ZnFe2O4 (Imma) by r2SCAN+U => density 5.38 g cm⁻³, energy relative to competing phases 23 meV/atom; vs experimental value: ZnFe2O4 (spinel, Fd-3m): density 5.33 g/cm³ (X-ray density)
Sc2Pd (Fd-3m, cubic) by r2SCAN+rVV10 => plasma energy along the a direction 0.90 eV, ωp,b 0.90 eV, plasma frequency along the c axis 0.90 eV, ħω_p (largest principal component) 0.90 eV
rock-salt HfN (100) surface (Fm-3m, cubic) by r2SCAN meta-GGA => workfunction 2.11 eV; vs experimental value: HfN (Fm-3m): work function 3.7 eV
CaVO2 (R-3m) by r2SCAN+U => maximum atomic magnetic moment μ_max 2.20 μ_B, volume magnetization μ0M 0.00 T, magnetic energy difference ΔE = E_other − EFM (lowest-energy other order) -129 meV per magnetic atom
orthorhombic NiGe (Pnma), (210) surface, no spin by r2SCAN+rVV10 => surface formation energy 1.73 J m⁻²
Be2Ge2AsP3 (C2, monoclinic), bands: hse06, direction: fastest, kelvin: 300, field: 100, length: 50, mass: 0.175, alpha: 0.4 by ensemble Monte Carlo (on r2SCAN's valleys corrected by HSE06, with an input set by hand) (remark: with an input chosen by hand) => maximum electron drift velocity 1.699 10⁷ cm/s, electric field to reach 90% of the maximum electron drift velocity 21 kV/cm, drop in electron drift velocity from its peak to its value at twice the peak field 13 %, electron drift velocity at 100 kV/cm 1.31 10⁷ cm/s, average energy per electron in an electric field of 100 kV/cm 0.822 eV, average electron velocity over the first 50 nm at 100 kV/cm 2.81 10⁷ cm/s
Ca4ZnO5 (C2/m, monoclinic) by HSE06 hybrid DFT => calculated Eg (direct) 5.03 eV, density 3.92 g cm⁻³, energy relative to competing phases 68 meV/atom
SrYCuS3 (Pnma, orthorhombic) by r2SCAN+rVV10 => cell volume per atom 21.5 Å^3/atom
Sc2MgO (R-3m, rhombohedral) by phonons alone in r2SCAN, at 300 K => 300 K mean free path of conduction electrons 4.6 nm
Ag2MgGeTe4 (I-42m, tetragonal) by phonons at Γ and the response to a field (r2SCAN) => total (electronic + ionic) dielectric constant passed to AMSET 12.4, effective polar optical phonon energy 22 meV
Y3Pd2In3 (20-21) surface (P-62m, hexagonal) by r2SCAN meta-GGA => surface formation energy 1.12 J m⁻²
Ca2GeO4 (P-3m1, trigonal) by HSE06 hybrid DFT => phonon thermal conductivity along a at 300 K from the BTE with HSE06 force constants 2.96 W/mK, phononic thermal conductivity κph parallel to the crystallographic b axis at 300 K from the BTE at the HSE06 level 2.96 W/mK, c-axis κl at T = 300 K obtained by solving the BTE at the HSE06 level 6.57 W/mK, phonon mean-free-path at a normalised accumulated thermal conductivity of 0.5 at 300 K (Peierls–Boltzmann equation, HSE06) 13.4 nm, isotopically pure mean κL at 300 K (HSE06, BTE) 4.23 W/mK, proportion of heat-carrying phonon scattering due to 4-phonon interactions at 300 K (Peierls-Boltzmann equation, HSE06 hybrid functional) 10.2 %; vs experimental value: Ca2GeO4 (cunyite, Pnma): thermal conductivity 0.03 W/(cm K) (298 K, Cr4+-doped laser crystal)
ScNbO4 (Cmmm, orthorhombic) by r2SCAN with the gap of HSE06, with independent particles => maximum principal index of refraction at λ = 450 nm 2.46
Ti4CO (I4_1md, tetragonal) by linear response in r2SCAN => total EPC strength 0.26
Be2SiO4 (R-3) by r2SCAN meta-GGA => density 2.97 g cm⁻³, energy relative to competing phases -15 meV/atom, cohesive energy per atom 6.39 eV per atom; vs experimental value: density 2.96 g/cm³ (phenacite, from X-ray cell)
CsNbSBr4 (C2, monoclinic) by r2SCAN meta-GGA => net magnetization 0.00 μ_B/atom
BaAg2MnV2O8 (P-3), (11-20) surface by r2SCAN+U => surface formation energy 0.72 J m⁻²
Tm3Sc2Al3O12 (Ia-3d, cubic), temperature: 300, grain: 20 by DFT (PBEsol) => c-axis lattice thermal conductivity at 300 K (BTE, PBEsol) 3.99 W/mK
Co3Al2Si3O12 garnet by r2SCAN+U => cell volume per atom 9.4 Å^3/atom; vs experimental value: volume 9.40 Å³/atom (diffraction)
Na2Mn(SO4)2 (C2/c) by r2SCAN+U => compression modulus 46 GPa
Na2Sn3O7 (Pnma, orthorhombic) by HSE06 hybrid DFT => net magnetization 0.00 μ_B/atom
Sr2SiS4 (011) surface (P2_1/m, monoclinic) by r2SCAN+rVV10 => surface formation energy 0.45 J m⁻²
scheelite-type SrMoO4 (I41/a) by r2SCANh => εs 9.0; vs experimental value: static permittivity 9.49 (ceramic, microwave frequency)
NaGaGe2O6 (C2/c) by r2SCAN meta-GGA (remark: with a line 96% as strong at 838 cm⁻¹) => frequency of the most intense IR-active phonon from 770 to 1250 cm⁻¹ 811 cm⁻¹